First-principles data

compound & symmetry & system & functional & remark & result & experimental value \\
\hline
TiPt$_{3}$Si$_{3}$Ge & Pm, no. 6 & neutral Si vacancy (VSi) (next to 5 Pt, 2 Si and 1 Ti), supercell size: 32 atoms & HSE & - & D(E) averaged from about 0.4 eV below to about 0.4 eV above E$_{F}$ 0.266 states/eV per atom & - \\
GdH$_{2}$O$_{2}$Cl & P2$_{1}$/m, no. 11 & neutral Gd vacancy (VGd), supercell size: 24 atoms & GGA-PBEsol & - & average outward displacement of the defect's nearest neighbors 0.330 Å; maximum host-atom displacement Δr$_{max}$ 1.270 Å & - \\
Ta12RhAuSb2 & Pmm2 & - & LAK & - & D(E) averaged from about 0.4 eV below to about 0.4 eV above E$_{F}$ 0.703 states/eV per atom & - \\
InPd$_{4}$Sb$_{3}$ (indium palladium antimonide) & Imm2, no. 44 & (010) facet, 11.2 Å slab & LDA & - & vacuum work function 4.98 eV & - \\
Ca$_{2}$SnO$_{4}$ (calcium tin oxide) & Pbam, no. 55 & Mg-on-Ca substitution (MgCa), 1 out of 8 & r²SCAN & - & substitutional energy 1.35 eV & - \\
intermetallic Ni$_{6}$Cu$_{5}$Al & Immm, no. 71 & - & EAM (force field) & without LO-TO splitting & highest optical phonon frequency at Γ 324 cm^-1 & - \\
LiI & P63mc & - & optB88-vdW & - & average volume per atom 33.5 Å³/atom & LiI (Fm-3m): volume 27.00 Å³/atom (diffraction) \\
intermetallic Sc$_{4}$RhPt$_{2}$Zn(10$\bar{1}$0) & R$\bar{3}$m, no. 166 & 6.6 Å slab & r²SCAN & - & D(E) averaged from about 0.2 eV below to about 0.2 eV above E$_{F}$ 0.709 states/eV per atom & - \\
Rh & - & thin film exposing the (001) face, ~9 Å thick, outermost Rh replaced by Pt & GGA-PBEsol & - & average nearest-neighbor distance 2.674 Å; z$_{max}$ − z$_{min}$ of the atomic positions 7.608 Å; nearest-neighbour separation between a substitutional atom and the host film 2.701 Å & - \\
LaNb2Al4 & I4/mmm & (100) surface, 10.5 Å film & HSE03 & - & vacuum work function 4.26 eV & - \\
intermetallic Ti$_{2}$Ni & Fd$\bar{3}$m, no. 227 & Nb-on-Ti substitution (NbTi) (6-fold site), 1 out of 16 & GGA-PBEsol & - & D(E) averaged from about 0.4 eV below to about 0.4 eV above E$_{F}$ 1.455 states/eV per atom & - \\
Ca2Rh4Sn3Sb & P-4m2 & neutral Rh vacancy (site 3 of 3), 30-atom cell, from the pure elements & r²SCAN & - & defect formation enthalpy ΔH$_{f}$ 1.05 eV & - \\